1. niobium gold carbide (Nb2AuC) in P6_3/mmc, hexagonal, +3% (11-20) biaxial strain, out-of-plane dimension fixed: PBEsol+DMFT largest screened d-shell local moment in the paramagnetic phase 0.084 Bohr magnetons, largest equal-time local magnetic moment of any d shell 1.701 Bohr magnetons, quasiparticle mass renormalisation 1.082
2. Ga2NP in Pmn2_1, orthorhombic: SOGGA11 average volume per atom 15 Å³/atom
3. yttrium nickel antimonide (YNiSb) in F-43m, cubic, +1.6% equibiaxial strain in (001): r²SCAN average volume per atom 22 Å³/atom [measured: unstrained YNiSb (F-43m): volume 20.96 Å³/atom (diffraction)]
4. Cd2SbCl in R3m, rhombohedral, cell parameters taken from Cd2AsCl: PET-OMAD-S (machine-learned potential) (remark: without LO-TO splitting) highest phonon wavenumber at q = 0 (without LO–TO splitting) 223 cm^-1
5. GdKSeS in P2/m, monoclinic: r²SCAN net magnetization 1.8 μB/atom
6. indium gallium aluminum antimonide (In2GaAlSb4) in P3m1, trigonal: GGA-PBEsol Voigt–Reuss–Hill shear modulus 23.23 GPa, Young's modulus (Voigt–Reuss–Hill average) 59.78 GPa, elastic constant C11 80.05 GPa, elastic constant C12 33.56 GPa, elastic constant C13 24.34 GPa, elastic constant C33 95.74 GPa
7. C16H6Cl2N4 in P2_1/c, monoclinic, pressure: 4 GPa: r²SCAN+D3(BJ) distance from hydrogen to the furthest atom in its first coordination sphere 1.082 angstrom, relative volume change -15.67 %
8. beryllium silver vanadium selenide (BeAg2VSe4) in I-4, tetragonal: MACE-MPA-0 (machine-learned potential) average volume per atom 24 Å³/atom